Li<sub>3</sub>Tl (space group Fm-3m, no. 225) (under 1.5 GPa) was studied in PET-OMAD-S (machine-learned potential), where its minimum optical phonon frequency ω<sub>min</sub> at the Γ point (imaginary modes negative) equals 200.9 cm-1.

RuCuAl (space group P4/nmm, no. 129) was studied in PBEsol, where its E<sub>form</sub> equals -0.27 eV/atom.

Ta5Mn (space group P4/mmm) was studied in r2SCAN, where its mean density of states in a window of roughly ±0.2 eV centred on E<sub>F</sub> equals 0.823 states/eV per atom.

chalcopyrite-type LiPN<sub>2</sub> was studied in PET-OMAD-S (machine-learned potential), where its volume equals 9.3 A^3/atom. When LiPN2 (I-42d) is measured, the volume is 9.31 Å³/atom (diffraction).

Rb<sub>2</sub>SnBrI<sub>3</sub> (space group Immm, no. 71) was studied in r2SCAN+D3(BJ)-ATM, where its E<sub>form</sub> equals -1.46 eV/atom.

Within optB88-vdW, LaTa<sub>2</sub>Ir<sub>2</sub> (space group Fmmm, no. 69) is found to have a volume of 21.5 A^3/atom.

VMo (space group P4/nmm, no. 129) (4/4 SL) was studied in PBEsol, where its phonon-induced electrical resistivity parallel to the basal plane at 300 K equals 10.11 μΩ-cm, its ρ<sub>ph</sub>(300 K) along c equals 14.13 μΩ-cm, its EPC constant λ equals 0.537 and its mean free path l<sub>e</sub> of conduction electrons at 300 K equals 7.088 nm.

Mn2C (space group I4/mcm) was studied in HSE06 (remark: doubtful: it relaxed to a cell whose proportions differ from the given one's by over 8%), where its mean density of states in a window of roughly ±0.2 eV centred on E<sub>F</sub> equals 0.447 states/eV per atom, its spin polarisation near the Fermi level equals -13.72 % and its maximum atom-resolved spin moment equals 3.588 μB.